First-principles data

We ran r2SCAN meta-GGA on a sheet of WMoS4 (+1.5% uniaxial strain in its plane, at right angles to a shortest lattice vector) and found that its ionization energy is 6.0 eV.
As measured, AlN (F-43m) has a highest zone-centre phonon of 646 cm⁻¹ (film, infrared spectroscopic ellipsometry). When wurtzite AlN (-1% axial strain in the [0001] direction) is calculated with DFT (PBE) (remark: without LO-TO splitting), the maximum zone-center phonon frequency (no LO-TO splitting) is 714 cm-1.
We ran GW (G0W0 from PBE) on ZnSiN₂ in P3m1 and found that its calculated minimum vertical band gap is 1.752 eV.
We ran PET-MAD-S 1.6+D3(BJ) (machine-learned potential) on MgCdSSe in R3m and found that its mean atomic volume is 25 Å^3/atom.
When α-ZrSi in Pnma is calculated with DFT-LDA, the DOS near EF (about ±0.2 eV) is 0.257 states/eV per atom.
When ordered PdGe₀.₂₅Si₀.₇₅ in R3 is calculated with MACE-MPA-0 (machine-learned potential), the bulk elastic modulus is 117 GPa.
We ran MACE-MPA-0+D3(BJ) (machine-learned potential) on CdAl₂SnO₆ in P3̄m1 and found that its mean atomic volume is 12 Å^3/atom.
We ran HSE06@PBE on ordered In₀.₂₅Ga₀.₇₅S in P3m1 and found that its calculated minimum vertical band gap is 2.056 eV.
We ran r2SCAN meta-GGA on YAl3N4 in Pm-3m and found that its heat of formation is -1.1 eV per atom.
When SnPtTe₄ in P2/m (-2% axial strain in the [010] direction) is calculated with PBE+D3(BJ), the d_max from Sn to its first coordination shell is 2.981 Å and the mean transverse strain ε_trans is 0.712 %.
We ran GW (G0W0 from PBE) on ordered GeS₀.₅Se₁.₅ in C2 ((100) biaxial strain, ε = +2%) and found that its calculated minimum vertical band gap is 2.809 eV.
When an isolated sheet of CoTiO₂Br₂ (+1% in-plane uniaxial strain perpendicular to the shortest lattice vector) is calculated with DFT (PBEsol), the net spin moment is 0.5 μ_B/atom.
We ran PBEsol0 on Mg2Hg3S5 in Imm2 and found that its calculated minimum vertical band gap is 2.311 eV.
When LaAlO3 (R-3c) is measured, the band gap is 5.6 eV (single crystal, optical measurement). When cubic LaAlO₃ is calculated with WC, the calculated minimum vertical band gap is 3.514 eV.
When Pt₃Cu₂Hg₃ in P4mm ((001) biaxial strain, ε = -1%) is calculated with DFT (PBEsol), the a-axis length is 4.018 Å, the lattice parameter c is 8.002 Å, the mass per unit volume is 16.89 g/cm³, the mean nearest-neighbour distance is 2.726 Å, the shortest center-to-vertex distance in the Hg coordination polyhedron is 2.811 Å and the d_max from Hg to its first coordination shell is 3.149 Å.
We ran PBE+U on NaV₃NbO₉ in Pmn2₁ and found that its mean atomic volume is 13 Å^3/atom.